| Crystal | Symmetry | Case | Method | Remark | Result | expt. |
|---|---|---|---|---|---|---|
| SnSb | Pmna | 2 + 2 superlattice | rSCAN | - | calculated Eg 0.00 eV | SnSb (phase not stated): band gap = 0 eV (a metal, no gap) |
| Zn-Ga-Mg-Al compound Zn4Ga2MgAl | C2/m | 1 + 1 superlattice | GGA-PBEsol | - | bulk modulus B0 71 GPa | - |
| NiAs-type IrSn | P63/mmc | - | GGA-PBEsol | - | density of states within about 0.4 eV of the Fermi energy 0.449 states/eV per atom | - |
| Cs2BiSbTe4 | Pm | 1 + 1 superlattice | GGA-PBEsol | - | formation energy -0.56 eV atom⁻¹ | - |
| FeCoC (iron cobalt carbide) | P2/m | 1 + 1 superlattice | PET-OMat-S (machine-learned potential) | - | θD from the mean sound velocity 568.2 K | - |
| fluorite-type PtAl2 | Fm-3m | - | SevenNet-l3i5 (machine-learned potential) | - | average volume per atom 17.5 Å³/atom | volume = 17.20 Å³/atom (diffraction) |
| CrTi2HfC2N2 | Cm | 2 + 2 superlattice | MACE-MPA-0 (machine-learned potential) | - | formation energy -1.06 eV atom⁻¹ | - |
| purple plague (AuAl2) | Fm-3m | - | HSE06 | - | density of states within about 0.4 eV of the Fermi energy 0.259 states/eV per atom | - |
| LaIrPdSb2 | P4/nmm | - | MACE-MPA-0 (machine-learned potential) | - | formation energy -0.83 eV atom⁻¹ | - |
| B2 NiMn | Pm-3m | - | r²SCAN | - | average volume per atom 12.4 Å³/atom | volume = 13.23 Å³/atom (diffraction) |
| TiNbC | P3m1 | 1 + 1 superlattice | GGA-PBEsol | - | average volume per atom 13.2 Å³/atom | - |
| Al4Se3STe2 | Cm | - | GGA-PBEsol | - | formation energy -0.73 eV atom⁻¹ | - |
| Hf2InN (hafnium indium nitride) | R-3m | - | MACE-MPA-0 (machine-learned potential) | - | formation energy -1.03 eV atom⁻¹ | - |
| Sc-Hf-Zr compound Sc6HfZr | P-1 | 2 + 2 superlattice | r²SCAN | - | average volume per atom 24.3 Å³/atom | - |
| LaLuV2O8 (lanthanum lutetium vanadium oxide) | P2/c | 2 + 2 superlattice | HSE06+BSE | doubtful | lowest direct exciton binding energy 1.119 eV; photon energy of the first optically allowed exciton resonance 3.832 eV; index of refraction at 589 nm (excitons included) 2.154 | - |
| Pt-Cu-Ag compound Pt2Cu3Ag3 | R-3m | 1 + 1 superlattice | LDA | - | density of states within about 0.4 eV of the Fermi energy 0.410 states/eV per atom | - |
| Ni-Cu compound Ni2Cu | P-3m1 | - | r²SCAN | - | magnetization M 0.42 μB per atom | - |
| Pd-Ag-Zn-Hg compound Pd4Ag2ZnHg | P4/mmm | 1 + 1 superlattice | r²SCAN | - | average volume per atom 16.0 Å³/atom | - |
| SrLu2H8 (strontium lutetium hydride) | P4/mmm | - | LDA | doubtful: it includes the strain energy of another functional's geometry | formation energy -0.48 eV atom⁻¹ | - |
| TaSe2 | - | sheet, two layers, parallel, Se over Ta | vdW-DF3-opt2 | - | work function φ 4.98 eV | - |
| Li2Lu2Pd2SiGe | R3m | 1 + 1 superlattice | SevenNet-0 (machine-learned potential) | - | shear modulus (VRH average) 10.63 GPa; E_Hill 30.66 GPa; Poisson's ratio (Hill) 0.442; isotropic aggregate VP 3.449 km s⁻¹; transverse sound velocity vt of the polycrystalline aggregate 1.115 km s⁻¹; θD from the mean sound velocity 148.6 K | - |
| In2Au4BiSb (indium gold bismuth antimonide) | Amm2 | 2 + 2 superlattice | HSE06 | doubtful: it includes the strain energy of another functional's geometry | formation energy -0.10 eV atom⁻¹ | - |
| ZnCd5SeSTe4 | P3m1 | 1 + 1 superlattice | Stillinger-Weber (force field) | - | shear modulus (VRH average) 24.11 GPa; E_Hill 62.15 GPa; C11 81.54 GPa; C12 33.60 GPa; C13 30.61 GPa; C33 88.50 GPa | - |
| Zn2SeS | P-4m2 | 3 + 3 superlattice | HSE06 | - | directionally averaged hole effective mass (harmonic mean) 0.407 mₑ | - |
| Sn2Zn2TeSSe2 | P3m1 | 1 + 1 superlattice | HSE06 | doubtful: it includes the strain energy of another functional's geometry | formation energy -0.41 eV atom⁻¹ | - |
| La2Y2PTeSe2 | Pm | 1 + 1 superlattice | MACE-MPA-0 (machine-learned potential) | - | θD from the mean sound velocity 273.8 K | - |
| Ba3STeSe | P2/m | 1 + 1 superlattice | r²SCAN | - | formation energy -2.28 eV atom⁻¹ | - |
| YGa2 | C2/m | - | vdW-DF-cx | doubtful: it includes the strain energy of another functional's geometry | formation energy -0.59 eV atom⁻¹ | YGa2 (P6/mmm): formation enthalpy = -204 kJ/mol (give or take 0.024, by direct synthesis calorimetry) |
| BaSiGe | P2/c | 2 + 2 superlattice | r²SCAN | - | reflectance at 589 nm 44.73 %; RI at 589 nm 3.844; 589 nm extinction coefficient 2.087; RI at 193 nm 0.869; 193 nm extinction coefficient 2.220 | - |
| SrH2S2 | - | free-standing 2D crystal | LDA | - | electron affinity (EA) 1.57 eV | - |
| PbAt2 | - | free-standing 2D crystal | r2SCAN+rVV10 | - | a 4.613 Å; mean nearest-neighbour (NN) spacing 3.317 Å; thickness between the outermost atoms 3.953 Å | - |
| HfV2MoN2 (hafnium vanadium molybdenum nitride) | Imm2 | - | PBEsol+DMFT | - | largest screened d-shell local moment in the paramagnetic phase 0.334 Bohr magnetons; largest unscreened (instantaneous) d-shell local moment 1.839 Bohr magnetons; ratio of the quasiparticle effective mass to the band mass 1.305 | - |